Calculated properties

Ti4Nb3Al9 (space group P4/mmm) (-3% biaxial strain in the (001) plane) was studied in DFT (PBE), where its density of electronic states g(E) within roughly 0.4 eV on either side of the Fermi level equals 0.627 states/eV per atom.
IrCo3Si4 (space group R3) was studied in DFT (PBE) (remark: without LO-TO splitting), where its highest optical phonon frequency at Γ equals 421 cm⁻¹.
Ge3N4 (space group I-43d) (-2.25% biaxial strain in the (110) plane, other dimensions held) was studied in DFT (PBE) (remark: doubtful), where its reciprocal of the direction-averaged inverse hole effective mass equals 1.855 mₑ and its strain-induced change in total energy equals 17.06 meV per atom.
SrPbTi2O6 (space group P4mm) (at 5 GPa) was studied in DFT (PBE), where its a equals 5.527 Å, its c equals 3.982 Å, its density equals 6.643 g/cm^3, its average distance from each atom to its closest neighbor equals 2.049 Å, its minimum first-shell distance around Ti equals 1.841 Å and its longest Ti–neighbour distance in the first coordination sphere equals 1.962 Å.
Within DFT-LDA, Zn4Ta2O9 (space group P-3c1) (+3% biaxial strain in the (10-10) plane, other dimensions held) is found to have a minimum first-shell distance around Ta of 1.889 Å and a longest Ta–neighbour distance in the first coordination sphere of 2.166 Å.
In2Al2P3Sb (space group Cmm2) (on the lattice of In2Ga2P3Sb) was studied in DFT (PBEsol), where its computed lowest direct bandgap equals 0.345 eV.
alpha-Sr3P2O8 (+1.6% biaxial strain in the (0001) plane, other dimensions held) was studied in PBE0@PBE, where its computed energy band gap equals 8.34 eV.
KLaTi2O6 (space group Amm2) (+2% biaxial strain in the (001) plane) was studied in vdW-DF-C09, where its volume equals 12.2 Å³ per atom.
Within DFT (PBE), KSbS2 (space group R-3m) is found to have a bulk modulus B of 40 GPa.
SnSiGeO6 (space group P1) (-3% biaxial strain in the (001) plane) was studied in PET-OMat-S (machine-learned potential), where its strain-induced change in total energy equals 4.904 meV per atom and its half-trace of the in-plane stress tensor (compression negative) equals -1.815 GPa.
CrN (space group I4/mmm) was studied in DFT (PBE), where its volume equals 8.9 Å³ per atom. Experiment gives CrN (Fm-3m) a volume of 8.92 Å³/atom (diffraction).
Within DFT (PBE), Cd5STe4 (space group I4/mmm) is found to have a computed energy band gap of 0.00 eV.
Within r2SCAN meta-GGA, K3Rb3Bi2 (space group P-6m2) is found to have a computed lowest direct bandgap of 0.352 eV.
Within rVV10, Cu2MgSiO4 (space group P-3m1) (remark: doubtful: it includes the strain energy of another functional's geometry) is found to have an E_form of -1.47 eV atom⁻¹.
Within BLYP, C14 HfCr2 (remark: doubtful: it includes the strain energy of another functional's geometry) is found to have an E_form of -0.05 eV atom⁻¹.
Within r2SCAN+D3(BJ)-ATM, antifluorite Rb2Se (space group Fm-3m) is found to have a lowest zone-centre optic mode frequency (negative when imaginary) of 78.57 cm⁻¹, an average electronic part of the relative permittivity of 3.110, a direction-averaged n(0) of 1.764 and a Δn (ne − no) of 0.000.
Within PET-OMAD-S (machine-learned potential), GeSb2Se4 (space group R3m) (remark: doubtful: it includes the strain energy of another functional's geometry) is found to have an E − E(I-4m2) of -72.81 meV per atom.
Within DFT-LDA, CaSnO2 (space group P4mm) is found to have a volume of 16.5 Å³ per atom.
Within DFT (PBE), cubic Li3Bi is found to have a Poisson's ratio (Voigt–Reuss–Hill average) of 0.200.
Within PET-OMat-S (machine-learned potential), GaB2Al3N6 (space group P31m) is found to have an elastic stiffness coefficient c44 of 118.0 GPa, a Poisson's ratio (Voigt–Reuss–Hill average) of 0.247, a HV (empirical estimate) of 20.70 GPa, a polycrystalline longitudinal elastic wave velocity vl of 10.23 km/s, a transverse wave speed cT in a polycrystalline solid of 5.930 km/s and a Debye temperature ΘD from the average sound velocity of 938.5 K.
Within rev-vdW-DF2, LiBS2 (space group P3m1) (+2% uniaxial strain along [0001]) is found to have a strain-induced change in total energy of 2.168 meV per atom and a σ (uniaxial, tension positive) of 2.251 GPa.
TaPtAs2Br2 (space group Pm) (+1% uniaxial strain along [010]) was studied in PBE+D3(BJ), where its volume equals 22.4 Å³ per atom.
B2 FeAl was studied in DFT-LDA, where its net magnetization equals 0.33 μB/atom.
Within HSE06 hybrid DFT, a 2D sheet of InI (+1% uniaxial strain in its plane, at right angles to a shortest lattice vector, other dimensions held) is found to have a VBM depth below vacuum of 5.31 eV.